[HSE06] Mg2ZnWO6 (R3): V/N = 10.7 Å^3/atom
[HSE06] C2Cl4F2 (P21/c): calculated minimum direct band gap = 6.78 eV
[HSE06] orthoferrite SmFeO3 (Pnma) (remark: 4f moments left out): net spin moment = 0.00 Bohr magnetons per atom [measured: saturation moment per atom = 0.0082 μB (orthoferrite, in a saturating field, weak ferromagnetic moment of canted antiferromagnet)]
[r2SCAN] RhSn2 (I4/mcm): formation energy from the elements = -0.36 eV atom⁻¹
[HSE06] Ba5Y2Al2ZrO13 (P63/mmc): calculated energy band gap = 3.94 eV
[HSE06] MgGa2Se2S2 (R-3m): calculated minimum direct band gap = 2.38 eV, calculated band gap including spin-orbit coupling = 2.33 eV
[PBEsol+DMFT at 600 K with a fixed double counting, paramagnetic] Mn3Ga4 (C2/m): DMFT gap in the paramagnetic phase = 0.0 eV, largest single-axis instantaneous local moment from dynamical mean-field theory = 3.23 μ_B, largest long-time local moment (z component, paramagnetic DMFT) = 2.90 μ_B
[r2SCAN] NaCl-type LiH: density = 0.82 g cm⁻³, cohesive energy = 2.42 eV atom⁻¹ [measured: density = 0.78 g/cm³ (cubic, 298 K), cohesive energy = 112.1 kcal/mol (atomization energy per formula unit)]
[spin-polarised G0W0@HSE06 (with r2SCAN+U's spin-orbit coupling added)] CuVP2S6 (P1): conduction band edge spin splitting (HSE06+G0W0 with SOC) = 0.86 eV, fundamental gap from one-shot GW on top of HSE06 including spin–orbit effects = 2.07 eV, energy of the lowest unoccupied d state above the CBM (G0W0 on HSE06, with SOC) = 0.00 eV
[r2SCAN with spin-orbit coupling in second variation] MnCo5Ga2 (I4/mmm): orbital magnetic moment of the most magnetic atom (r2SCAN) = 0.012 μ_B
[r2SCAN] Sr3Ni3Ga4 (C2/m): formation energy from the elements = -0.28 eV atom⁻¹
[r2SCAN+DMFT at 600 K with U = 7.6 eV and a fixed double counting, paramagnetic] kagome Fe3Sn2, u: 7.6, double counting: fixed, bands: r2scan, kelvin: 600: DMFT gap in the paramagnetic phase = 0.0 eV, largest long-time local moment (z component, paramagnetic DMFT) = 1.64 μ_B, largest single-axis instantaneous local moment from dynamical mean-field theory = 2.264 μ_B
[HSE06] Ba4OF6 (P-42m): calculated energy band gap = 3.82 eV
[r2SCAN] Nb5Cu4Si4 (I4/m), (231) surface: electron work function = 4.53 eV
[r2SCAN] rock-salt TaC (Fm-3m): shear elastic modulus = 232 GPa, modulus of elasticity in tension = 567 GPa [measured: shear modulus = 216 GPa (room-temperature experiment of Brown et al. 1966), Young's modulus = 538 GPa (polycrystal, 298 K, C/Ta 0.994, adjusted to zero porosity)]
[HSE06] BaGa2GeS6 (P1), NM calculation: formation energy from the elements = -1.05 eV atom⁻¹